Simulation summary

Within DFT (r2SCAN), Ba3Sn2GeF18 in R32 is found to have a theoretical minimum direct band gap of 6.505 eV.
Within hybrid DFT (HSE06), Y3ScAl4O12 in Pm is found to have a theoretical minimum direct band gap of 6.767 eV, an isotropic shear modulus μ (Hill approximation) of 124.7 GPa, a Young's modulus E in the Hill approximation of 313.5 GPa, a Hill-averaged Poisson ratio of 0.257, a polycrystalline longitudinal sound velocity of 8.635 km/s and a speed of sound (shear waves, polycrystal) of 4.939 km/s.
FrKScAgCl6 in F-43m, No. 216 was studied in hybrid DFT (HSE06), where its theoretical minimum direct band gap equals 5.053 eV and its median energy of optical transitions equals 10.62 eV.
Within SOGGA11, RbSc5Te8 in C2/m (-2% uniaxial strain along [100]) is found to have a theoretical minimum direct band gap of 0.577 eV.
Within rVV10, C3S8 in P-1 (at 4.5 GPa) is found to have a theoretical minimum direct band gap of 1.312 eV.
C4H6N4O3Se2 in P-1, No. 2 (at 2 gigapascals) was studied in DFT (LDA), where its theoretical minimum direct band gap equals 3.039 eV.
Within DFT (LDA), BaLa2Nb2O9 in I4/mmm, No. 139 is found to have a theoretical minimum direct band gap of 1.615 eV.
Within DD-RSH-CAM, GeBr2 (germanium(II) bromide) in P-3m1, No. 164 is found to have a theoretical minimum direct band gap of 3.282 eV.
Within HSE06+D3(BJ), Ga6Te2Se3S in P3m1, No. 156 is found to have a theoretical minimum direct band gap of 1.355 eV and a directionally averaged hole effective mass (harmonic mean) of 0.298 mₑ.
CuMn2InTe4 in I-42m was studied in r²SCAN+rVV10, where its theoretical minimum direct band gap equals 1.300 eV.
C28H16N2 in C2/c, No. 15 was studied in DFT (LDA), where its theoretical minimum direct band gap equals 1.556 eV.
Within DFT (LDA), Na2InBiI6 in R3, No. 146 (ε_biax = +1% in the (0001) plane, all other strains zero) is found to have a theoretical minimum direct band gap of 1.733 eV.
Within HSE06+D3, MgSc2S4 (magnesium scandium sulfide) in R-3m, No. 166 is found to have a theoretical minimum direct band gap of 3.322 eV, an isotropic shear modulus μ (Hill approximation) of 11.02 GPa, a Young's modulus E in the Hill approximation of 29.57 GPa, a single-crystal elastic constant C11 of 71.67 GPa, a single-crystal elastic constant C12 of 35.26 GPa and a single-crystal elastic constant C13 of 21.67 GPa. Experiment gives MgSc2S4 (Fd-3m) a band gap of 3.0 eV (powder, 300 K, optical).
Within DFT-PBEsol, Rb2NaLaF6 in I4/m is found to have a theoretical minimum direct band gap of 6.489 eV.
LiVSe2 in R3m, No. 160 was studied in hybrid DFT (HSE06), where its theoretical minimum direct band gap equals 0.877 eV.
Mg2Hg3Te5 in I-4m2 (+1.6% biaxial strain in the (001) plane) was studied in TASK, where its theoretical minimum direct band gap equals 1.049 eV.
A nanosheet of GeBiSbTe4 was studied in DFT (r2SCAN), where its theoretical minimum direct band gap equals 0.668 eV.
Within optB86b-vdW, C10F8 in P2_1/c, No. 14 (at 1.5 gigapascals) is found to have a theoretical minimum direct band gap of 2.971 eV.
Within SCAN0, Na3TaO4 (sodium orthotantalate) in I-42m, No. 121 is found to have a theoretical minimum direct band gap of 6.523 eV.
Pb3SnS2Se2 in Pmm2, No. 25 (uniaxial strain ε = +1.5% along [100]) was studied in hybrid DFT (HSE06), where its theoretical minimum direct band gap equals 0.399 eV.
Within hybrid DFT (HSE06), LaSc3Co4Ge2Si2 in I4mm, No. 107 (ε_biax = -3% in the (001) plane) is found to have a theoretical minimum direct band gap of 0.356 eV.
Within RS-DDH, Cs2ZnI4 in P21/m is found to have a theoretical minimum direct band gap of 5.164 eV.
Within DFT (LDA), C16H4F6P2S2 in P-1 is found to have a theoretical minimum direct band gap of 1.825 eV.
Within hybrid DFT (HSE06), Au2CuBiO4 in P1, No. 1 is found to have a theoretical minimum direct band gap of 1.150 eV.
Within LAK, chalcopyrite silver indium diselenide in I-42d, No. 122 is found to have a theoretical minimum direct band gap of 0.692 eV. Measurements on it find a band gap of 1.2 eV (chalcopyrite, direct).
AgH4C2N3Te2 in P2_1/c, No. 14 was studied in HSE06+D3(BJ), where its theoretical minimum direct band gap equals 3.273 eV and its directionally averaged hole effective mass (harmonic mean) equals 1.290 mₑ.
La3Ag3Bi4 in I-43d, No. 220 was studied in GW (G0W0@r²SCAN), where its theoretical minimum direct band gap equals 1.042 eV.
MgHg2Zn3Se6 in Pmm2 was studied in DFT-PBEsol, where its theoretical minimum direct band gap equals 0.427 eV.
Within hybrid DFT (HSE06), NaAg2VS3Se in Cm, No. 8 is found to have a theoretical minimum direct band gap of 1.765 eV and a directionally averaged hole effective mass (harmonic mean) of 0.726 mₑ.
Within DFT-PBEsol, Ag4Cd2SiGeS8 in Pm, No. 6 (ε_biax = -2% in the (001) plane) is found to have a theoretical minimum direct band gap of 0.833 eV.
MgZnSSe in P2/m, No. 10 was studied in hybrid DFT (HSE06) (remark: doubtful), where its theoretical minimum direct band gap equals 0.724 eV.
Na8Mo2N4SO3 in P1, No. 1 (at 7.5 gigapascals) was studied in TASK, where its theoretical minimum direct band gap equals 3.496 eV.